TiSnSSe3 in Cm | optB86b-vdW | volume 23.8 Å³ per atom
rhombohedral ordered In<sub>0.75</sub>Ga<sub>0.25</sub>N in No. 160, neutral Li<sub>i</sub>, vs. pure elements, 32 atoms/cell | PBEsol+D3 (remark: doubtful: it includes the strain energy of another functional's geometry) | formation energy -0.24 eV
monoclinic ordered Zr<sub>0.5</sub>Ti<sub>0.5</sub>O<sub>2</sub> (001) in No. 13, film thickness 10.2 Å | HSE06 | computed smallest direct gap 3.823 eV; vs measured: bulk Zr0.5Ti0.5O2 (alloy, Pbcn): band gap 3.65 eV (diffuse reflectance at room temperature)
Mg2AlN2I in I-4m2, neutral N vacancy, 30-atom cell | HSE03 | computed widest gap near the Fermi level 1.015 eV | computed gap between filled and empty levels 0.194 eV | net spin moment of the cell 0.999 μB | largest spin moment on one atom 0.103 μB
Gd2O3, (0001) film, about 12 Å thick, with S for the outermost O | PBEsol | largest spin moment on one atom 6.856 μB
InGaTe2, Pb substituting for Ga in a sheet, 1 in 9 | PBE (remark: doubtful) | net spin moment of the cell 0.500 μB | largest spin moment on one atom 0.048 μB
trigonal CdMnTe<sub>2</sub> (11-20) in No. 164, film thickness 8.5 Å | PBE | electron affinity 4.82 eV
hexagonal Rb<sub>3</sub>Sb (0001) in No. 194, film thickness 16.7 Å | revPBE+D3(BJ) (remark: doubtful: it includes the strain energy of another functional's geometry) | surface energy 0.27 J/m²
BaSi6 in Cmcm | PBE (remark: doubtful: it includes the strain energy of another functional's geometry) | formation energy -0.10 eV per atom
C40 CrSi<sub>2</sub> (0001), film thickness 8.5 Å | SevenNet-0 (machine-learned potential) | surface energy 1.51 J/m²
NiAs-type CrTe (11-20), film thickness 8.1 Å | PBE | work function 4.16 eV
monoclinic Ge<sub>5</sub>Si in No. 8, biaxially strained by +1.5% in the (11-20) plane ({110} in cubic notation) | PBEsol | computed gap between filled and empty levels 0.000 eV
monoclinic AuCu<sub>2</sub>AsSe<sub>3</sub>S in No. 8 | PET-OMat-S (machine-learned potential) | formation energy -0.07 eV per atom
Al5SbP2As2 in P1 | PET-MAD-S 1.6 (machine-learned potential) | formation energy -0.56 eV per atom
cubic ordered Cs<sub>0.5</sub>Rb<sub>0.5</sub> (110) in No. 221, film thickness 8.1 Å | PBE | computed band gap 0.00 eV
L10 MnPd in P4/mmm, neutral Mn-on-Pd antisite, 32-atom cell | PBE | mean outward shift of the defect site's first shell of neighbours -0.007 Å | largest shift of a host atom 0.063 Å
triclinic ordered Ga<sub>0.5</sub>Al<sub>0.5</sub>As in No. 1, neutral Va<sub>Ga</sub> (site 1 of 2), periodic cell with 32 atoms | r2SCAN | mean outward shift of the defect site's first shell of neighbours -0.101 Å | largest shift of a host atom 0.192 Å
orthorhombic Pt<sub>2</sub>Si (010) in No. 62, film thickness 7.3 Å | WC | computed band gap 0.00 eV
Ti2MoSi6 in C222, neutral O interstitial, 36-atom cell, from the pure elements | r²SCAN+rVV10 | formation energy -0.51 eV
tetragonal KLaTi<sub>2</sub>O<sub>6</sub> (100) in No. 121, film thickness 10.9 Å | PBEsol | surface energy 0.94 J/m²
hexagonal ThAg<sub>2</sub> in No. 191 | r²SCAN+D3(BJ) | volume 22.4 Å³ per atom; vs measured: volume 22.65 Å³/atom (diffraction)
GeBiSbTe4 in R3m, sheet, 2 layers | rev-vdW-DF2 (remark: doubtful) | ionization energy 4.93 eV
orthorhombic HfFeSi (010) in No. 62, film thickness 3.9 Å | r2SCAN (remark: doubtful) | computed band gap 0.00 eV
rhombohedral ordered PbS<sub>0.5</sub>Se<sub>0.5</sub> in No. 166, neutral Va<sub>S</sub>, periodic cell with 28 atoms | mBJ | computed widest gap near the Fermi level 0.681 eV | computed gap between filled and empty levels 0.681 eV; vs measured: undoped PbS0.5Se0.5 (alloy, Fm-3m): band gap 0.33 eV (300 K)
PbFCl-type CaFCl | r2SCAN | electron effective mass 0.65 electron masses
trigonal HfTaNbC<sub>3</sub> in No. 164, Zr<sub>Hf</sub>, 1 in every 6 substituted | LDA | density of states within about 0.4 eV of the Fermi level 0.281 states/eV per atom
hexagonal YNiAl in No. 189, neutral Ni<sub>Al</sub>, vs. pure elements, 27 atoms/cell | LDA (remark: doubtful: it includes the strain energy of another functional's geometry) | formation energy 1.02 eV
ZrSeTe, Y substituting for Zr in a sheet, 25% Y | SCAN | work function 5.72 eV
monoclinic RuRh in No. 5 | PBEsol | lattice constant a 8.076 Å | lattice constant b 4.662 Å | lattice constant c 5.043 Å | density 12.63 g/cm³ | mean distance to the nearest neighbour 2.634 Å | β of the conventional cell 122.1 °
hexagonal SiO<sub>2</sub> in No. 182 | PBEsol+D3 | computed widest gap near the Fermi level 6.553 eV | computed gap between filled and empty levels 6.553 eV; vs measured: SiO2 (amorphous, fused silica): band gap 8.9 eV
zinc blende Si<sub>0.5</sub>Ge<sub>0.5</sub> | PBEsol | lattice constant a 5.538 Å | density 3.938 g/cm³ | mean distance to the nearest neighbour 2.398 Å | shortest distance between two atoms other than H 2.398 Å
trigonal ordered Cd<sub>0.5</sub>Hg<sub>0.5</sub>S in No. 156, As<sub>S</sub> (next to 1 Cd and 3 Hg), 1 in every 18 substituted | LDA (remark: doubtful: it includes the strain energy of another functional's geometry) | substitution energy 1.74 eV